We ran PBE on Zn2HfSnO6 (R3) (+3% shear, axes [0001] and [11-20]) and found that its hole conductivity effective mass (directional harmonic mean) is 2.163 m₀, its ΔE vs. the undeformed cell is 2.372 meV atom⁻¹ and its shear stress component is 2.134 GPa. When w-indium nitride (under biaxial strain of +1.5% in the (0001) plane) is calculated with GFN1-xTB (tight binding), the volume per atom is 17.7 Å³/atom. Experimentally, unstrained InN (P63mc) has a volume of 15.39 Å³/atom (diffraction). When ordered Ge0.5Si1.5C3 (Cm) is calculated with r2SCAN, the DOS within ~0.2 eV of EF is 0.083 states/eV per atom. We ran PET-OMat-S (machine-learned potential) on ordered Sn0.25Si0.25Ge0.5 (P3m1) (+1.5% [11-20] uniaxial strain) and found that its ΔE vs. the undeformed cell is 1.495 meV atom⁻¹ and its uniaxial stress (tension positive) is 1.286 GPa. We ran r2SCAN on PdNi6Cu2Sn3 (P-3m1) (at 3 GPa) and found that its DOS within ~0.4 eV of EF is 0.529 states/eV per atom. When LuLaTa2O8 (P2) is calculated with PBEsol, the volume per atom is 12.6 Å³/atom. We ran r2SCAN+rVV10 on a two-dimensional crystal of MoTiS2Te2 (remark: doubtful) and found that its electron work function is 4.82 eV. When Cd4Mn2S3Se3 (P3m1) is calculated with PBEsol0, the calculated energy band gap is 2.05 eV. We ran r2SCAN on WCrGe2Si2 (Amm2) (under biaxial strain of +1% in the (100) plane) and found that its ΔE vs. the undeformed cell is 3.978 meV atom⁻¹ and its mean in-plane stress (negative in compression) is 4.591 GPa. When CrAlCl6 (R3) is calculated with LDA, the maximum local spin moment is 2.845 μ_B. We ran LDA (VWN) on Ga2SeS (P-3m1) and found that its calculated energy band gap is 0.97 eV. We ran EAM (force field) on PtCu5Al2 (R-3m) and found that its softest optical mode frequency at q = 0 (negative if unstable) is 68.34 1/cm. When Ca3ScCrO6 (R-3c) is calculated with PBE+U, the heat of formation is -3.25 eV per atom. We ran BLYP on h-boron nitride (P63/mmc) (under biaxial strain of -1% in the (0001) plane) (remark: doubtful) and found that its hole conductivity effective mass (directional harmonic mean) is 1.148 m₀. When w-boron arsenide is calculated with PBE, the volume per atom is 14.2 Å³/atom. Experimentally, BAs (F-43m) has a volume of 13.63 Å³/atom (diffraction). We ran LDA on Mn2SeTe (C222) (+2% uniaxial strain along [001]) and found that its net spin moment is 0.00 μB per atom. We ran PBEsol on LiNbO3-type zinc metastannate (R3c) (+2% [11-20] uniaxial strain) and found that its average electron effective mass is 0.18 m₀. When bismuth oxytelluride (Bi2O2Te) (I4/mmm) is calculated with PW91 (remark: doubtful: it includes the strain energy of another functional's geometry), the heat of formation is -0.88 eV per atom. We ran PET-OMat-S (machine-learned potential) on ThSi (P63/mmc) (-3% uniaxial strain along [0001]) and found that its softest optical mode frequency at q = 0 (negative if unstable) is 52.05 1/cm. When Y2InGaSe6 (P-6m2) (pressure: 4 GPa) is calculated with PBEsol, the calculated energy band gap is 0.00 eV. When Ta4N5 (I4/m) (biaxially strained by +2% in the (110) plane, cell otherwise fixed) is calculated with PBEsol, the DOS within ~0.2 eV of EF is 0.182 states/eV per atom, the ΔE vs. the undeformed cell is 20.60 meV atom⁻¹ and the mean in-plane stress (negative in compression) is 14.45 GPa. When fcc cobalt (nonmagnetic calculation) is calculated with PBEsol, the DOS within ~0.4 eV of EF is 2.163 states/eV per atom. We ran HSE06@PBE on HfSi2O6 (C222) (pressure: 4 GPa) and found that its calculated smallest direct gap is 6.978 eV. We ran r2SCAN on Hf3GeO8 (P-43m) and found that its volume per atom is 10.6 Å³/atom.